Experimentally, Cu2P2O7 (C2/m) has a volume of 10.91 Å³/atom (diffraction). β-Cu₂P₂O₇ (compare: mixture) was studied in PBEsol, where its volume calculated with the PBEsol functional equals 11.14 Å^3/atom, its PBEsol formation energy equals -1.632 eV atom⁻¹ and its largest magnetic moment on any atom in GGA-PBEsol equals 0.59 μ_B. Within r2SCAN, of the electrons alone, behierite (TaBO₄) is found to have a real part of the refractive index of 2.186 and a birefringence of 0.005. Within PBE0, SmZrF7 in P21 is found to have an E_form of -4.13 eV atom⁻¹. Within r2SCAN, KLa2Cu2As3 in R-3m is found to have a density of 5.59 g/cm3, an E_coh of 4.21 eV atom⁻¹ and a Fermi-level density of states of 0.098 per eV per atom. Within PBEsol+DMFT at 600 K with a fixed double counting, paramagnetic, Co₂SeS₃ in #6 (double counting: fixed, kelvin: 600) is found to have a paramagnetic DMFT band gap of 0.0 eV, a ratio of the DMFT effective mass to the band mass of 2.7, a linear specific-heat coefficient γ (DMFT, per f.u.) of 45.2 mJ/(mol K²), a largest persistent on-site moment along one axis in the paramagnetic DMFT solution of 0.9 μ_B and a largest single-axis instantaneous local moment from dynamical mean-field theory of 1.55 μ_B. Ni₃Zn in #221 was studied in r2SCAN, where its E_form equals -0.10 eV atom⁻¹. Within r2SCAN, Be(OH)F in #46 is found to have a volume of 9.6 Å^3/atom. When BeO (hexagonal, P63mc) is measured, the formation enthalpy is -610.9 kJ/mol (293 K). BeO in #36 was studied in HSE06, where its E_form equals -2.83 eV atom⁻¹.